DFT results

* WS3 (P6/mmm): r²SCAN+SOC volume per atom 27.6 Å3/atom
* CuNbO3 (C2/m), (100)-plane biaxial strain: +3%: r²SCAN+D3(BJ)-ATM volume per atom 14.1 Å3/atom; vs lab value: unstrained CuNbO3 (C2/m): volume = 13.54 Å³/atom (diffraction)
* Ca2N2F (C2/c), (001)-plane biaxial strain: +2%: DFT (PBEsol) volume per atom 14.9 Å3/atom
* W2Ru2GeSi7 (P4mm): r²SCAN+D3(BJ)-ATM volume per atom 13.3 Å3/atom
* LiYTe2 (R-3m): DFT (PBEsol) volume per atom 27.4 Å3/atom
* ScS2 (C2/m): SevenNet-0 (machine-learned potential) volume per atom 19.9 Å3/atom
* LaCoAgSi2 (F222): hybrid DFT (HSE06) volume per atom 18.4 Å3/atom
* V2Ag3Zn (P4/mmm): DFT (PBEsol) (remark: not the ground state; doubtful) volume per atom 14.9 Å3/atom
* CsSnH (Ama2): DFT (LDA) volume per atom 30.6 Å3/atom
* Mg2ScAl3O8 (Cm): DFT (r2SCAN) volume per atom 9.1 Å3/atom
* hexagonal diamond Si (P63/mmc), (0001)-plane biaxial strain: -1.5%: rMS-RPBEl volume per atom 19.9 Å3/atom; vs lab value: unstrained Si (Fd-3m): volume = 20.02 Å³/atom (298 K, diffraction)
* ZnPt2In (Pmm2): MACE-MPA-0 (machine-learned potential) volume per atom 16.5 Å3/atom
* NaMgSb (P4/nmm): DFT (PBEsol) volume per atom 27.0 Å3/atom; vs lab value: volume = 27.57 Å³/atom (diffraction)
* LiCaAs (P-6m2): WC volume per atom 21.0 Å3/atom
* A15 Nb3Si (Pm-3n), (001)-plane biaxial strain: +1%: DFT (r2SCAN) volume per atom 16.8 Å3/atom; vs lab value: unstrained Nb3Si (Pm-3m): volume = 18.79 Å³/atom (diffraction)
* AgCuIn2Se4 (I-4): optPBE-vdW volume per atom 27.6 Å3/atom
* HfFeS2 (P-31m): DFT (PBEsol) (remark: not the ground state) volume per atom 15.4 Å3/atom
* LaY3P4 (Pm-3m): DFT (r2SCAN) volume per atom 24.2 Å3/atom
* SrZn2GaSi (I4mm): DFT (r2SCAN) volume per atom 19.4 Å3/atom
* PbTe (P63/mmc), +2.4% biaxial strain in the (11-20) plane: revTPSS volume per atom 35.4 Å3/atom; vs lab value: unstrained PbTe (Fm-3m): volume = 29.18 Å³/atom (diffraction)
* SrAgO2 (C2/m): r²SCAN+D4 volume per atom 15.3 Å3/atom
* F (C2/m), pressure: 4.5 GPa: r²SCAN+D3(BJ) (remark: doubtful) volume per atom 11.1 Å3/atom
* baddeleyite-type NbNO (P21/c): OFR2 volume per atom 10.6 Å3/atom; vs lab value: volume = 10.65 Å³/atom (diffraction)
* LuSH (P-6m2): PET-OMat-S (machine-learned potential) volume per atom 14.1 Å3/atom